DFT results

| Crystal | Symmetry | System | Theory | Result | experiment |
|---|---|---|---|---|---|
| NbCuO3 | #167 | -1% biaxial strain in the (0001) plane | DFT (PBE) | lattice constant a 5.158 Å; lattice constant c 14.56 Å; density 6.073 g/cm³; mean distance to the nearest neighbour 1.980 Å; shortest distance from O to its first shell of neighbours 1.972 Å; longest distance from O to its first shell of neighbours 2.014 Å | - |
| Ti3Fe5P4 | Pm | - | DFT (PBE) | lattice constant a 5.925 Å; lattice constant b 3.579 Å; lattice constant c 6.701 Å; β of the conventional cell 90.80 ° | - |
| BiSb3Te6 | #160 | +1% biaxial strain in the (0001) plane | PBE+D3(BJ) | lattice constant a 4.344 Å; lattice constant c 59.23 Å; density 6.896 g/cm³; mean distance to the nearest neighbour 3.058 Å; shortest distance from Bi to its first shell of neighbours 3.068 Å; longest distance from Bi to its first shell of neighbours 3.238 Å | - |
| HfWO5 | Pc | - | DFT (PBE) | lattice constant a 3.891 Å; lattice constant b 3.892 Å; lattice constant c 13.34 Å; density 7.389 g/cm³; mean distance to the nearest neighbour 1.892 Å; β of the conventional cell 100.1 ° | - |
| Mo3Re7 | P3m1 | at 2.5 GPa | DFT (PBEsol) | lattice constant a 2.746 Å; lattice constant c 22.61 Å; density 17.90 g/cm³; mean distance to the nearest neighbour 2.712 Å; shortest distance from Mo to its first shell of neighbours 2.746 Å; longest distance from Mo to its first shell of neighbours 2.884 Å | - |
| C11b CuHf2 | - | +1.2% uniaxial strain along [001] | DFT (PBEsol) | lattice constant a 3.121 Å; lattice constant c 11.14 Å; density 12.87 g/cm³; mean distance to the nearest neighbour 2.810 Å; shortest distance from Cu to its first shell of neighbours 2.810 Å; longest distance from Cu to its first shell of neighbours 3.121 Å | unstrained CuHf2 (MoSi2 type, I4/mmm): a = 3.17, c = 11.133 Å |
| fcc Cu | - | at 4 GPa | DFT (PBEsol) | lattice constant a 3.540 Å; density 9.517 g/cm³; mean distance to the nearest neighbour 2.503 Å; shortest distance from Cu to its first shell of neighbours 2.503 Å; longest distance from Cu to its first shell of neighbours 2.503 Å; change in volume -2.256 % | Cu (ccp, Fm-3m) at ambient pressure: density = 8.94 g/cm³ (293 K); Cu (cubic, Fm-3m) at ambient pressure: a = 3.61 Å |
| Al2RuMo5 | #115 | -1.6% biaxial strain in the (110) plane | DFT (PBEsol) | lattice constant a 4.885 Å; lattice constant c 4.837 Å; density 9.137 g/cm³; mean distance to the nearest neighbour 2.496 Å; shortest distance from Al to its first shell of neighbours 2.694 Å; longest distance from Al to its first shell of neighbours 2.761 Å | - |
| rhombohedral GeTe | - | +0.75% biaxial strain in the (0001) plane | DFT (PBE) | lattice constant a 4.258 Å; lattice constant c 10.84 Å; density 5.858 g/cm³; mean distance to the nearest neighbour 2.862 Å; shortest distance from Te to its first shell of neighbours 2.862 Å; longest distance from Te to its first shell of neighbours 2.862 Å | unstrained GeTe (R3m): a = 4.173, c = 10.691 Å (300 K, diffraction), density = 6.14 g/cm³ |
| GeSi7 | #146 | +2.4% biaxial strain in the (0001) plane | DFT (PBEsol) | lattice constant a 9.620 Å; lattice constant c 5.661 Å; density 2.956 g/cm³; mean distance to the nearest neighbour 2.362 Å; shortest distance from Si to its first shell of neighbours 2.345 Å; longest distance from Si to its first shell of neighbours 2.463 Å | - |
| Nb2HfCN2 | #44 | -2.4% uniaxial strain along [010] | DFT (PBEsol) | lattice constant a 3.142 Å; lattice constant b 4.296 Å; lattice constant c 9.648 Å; density 10.31 g/cm³; mean distance to the nearest neighbour 2.151 Å; shortest distance from C to its first shell of neighbours 2.151 Å | - |
| Er2Ni3B6 | Cmmm | - | DFT (PBE) | lattice constant a 7.674 Å; lattice constant b 8.613 Å; lattice constant c 3.451 Å | a = 7.701, b = 8.632, c = 3.462 Å (on the paper's own axes) |
| LaLuAl2O6 | R3 | +1% biaxial strain in the (0001) plane | DFT (PBE) | lattice constant a 5.386 Å; lattice constant c 13.06 Å; density 7.040 g/cm³; mean distance to the nearest neighbour 1.999 Å; shortest distance from Al to its first shell of neighbours 1.912 Å; longest distance from Al to its first shell of neighbours 1.972 Å | - |
| double perovskite MoFeBa2O6 | - | at 6 GPa | DFT (PBE) | lattice constant a 8.024 Å; density 6.717 g/cm³; mean distance to the nearest neighbour 2.136 Å; shortest distance from O to its first shell of neighbours 1.946 Å; longest distance from O to its first shell of neighbours 2.066 Å; change in volume -3.895 % | MoFeBa2O6 (Fm-3m) at ambient pressure: a = 8.075 Å (298 K) |
| Ag2Mo5 | #69 | -0.75% biaxial strain in the (001) plane | r2SCAN meta-GGA | lattice constant a 3.158 Å; lattice constant b 4.297 Å; lattice constant c 32.85 Å; density 10.36 g/cm³; mean distance to the nearest neighbour 2.666 Å; shortest distance from Ag to its first shell of neighbours 2.666 Å | - |
| SnFe3Ge2 | P-6m2 | spins alternating (0001) planes | DFT (PBEsol) | lattice constant a 4.963 Å; lattice constant c 4.244 Å; density 7.913 g/cm³; mean distance to the nearest neighbour 2.476 Å | - |
| Zn3V | #221 | - | DFT (PBEsol) | lattice constant a 3.765 Å; density 7.685 g/cm³; mean distance to the nearest neighbour 2.663 Å | a = 3.848 Å (diffraction) |
| Sn9Mn2Dy3 | #71 | - | DFT (PBE) | lattice constant a 4.307 Å; lattice constant b 12.80 Å; lattice constant c 12.86 Å | - |
| Hg2Zn2SeSTe2 | P3m1 | -1.5% uniaxial strain along [0001] | DFT (PBEsol) | lattice constant a 4.286 Å; lattice constant c 13.74 Å; density 6.822 g/cm³; mean distance to the nearest neighbour 2.494 Å; shortest distance from Se to its first shell of neighbours 2.426 Å; longest distance from Se to its first shell of neighbours 2.652 Å | - |
| AuRbSe | #63 | +4.5% biaxial strain in the (001) plane | DFT (PBEsol) | lattice constant a 7.066 Å; lattice constant b 8.734 Å; lattice constant c 6.577 Å; density 5.914 g/cm³; mean distance to the nearest neighbour 2.786 Å; shortest distance from Rb to its first shell of neighbours 3.511 Å | AuRbSe (Cmcm): a = 6.782, b = 8.332, c = 6.744 Å (diffraction, on the paper's own axes) |
| zinc-blende ZnS | - | - | DFT (PBEsol) | lattice constant a 5.359 Å; density 4.206 g/cm³; mean distance to the nearest neighbour 2.320 Å | a = 5.42 Å (β), density = 4.079 g/cm³ (cubic, single crystal, 302 K) |
| TiHfSr2O6 | #87 | -1.5% biaxial strain in the (001) plane | DFT (PBEsol) | lattice constant a 5.527 Å; lattice constant c 8.145 Å; density 6.642 g/cm³; mean distance to the nearest neighbour 2.085 Å; shortest distance from O to its first shell of neighbours 1.937 Å; longest distance from O to its first shell of neighbours 2.081 Å | - |
| Ga5InN6 | #8 | +1.5% biaxial strain in the (001) plane | DFT (PBEsol) | lattice constant a 12.13 Å; lattice constant b 3.282 Å; lattice constant c 7.635 Å; density 6.206 g/cm³; mean distance to the nearest neighbour 1.967 Å; shortest distance from N to its first shell of neighbours 1.934 Å | - |
| AsAlO3 | #160 | - | DFT (PBE) | lattice constant a 5.362 Å; lattice constant c 7.034 Å; density 4.263 g/cm³; mean distance to the nearest neighbour 1.860 Å; shortest distance from O to its first shell of neighbours 1.859 Å; longest distance from O to its first shell of neighbours 2.075 Å | - |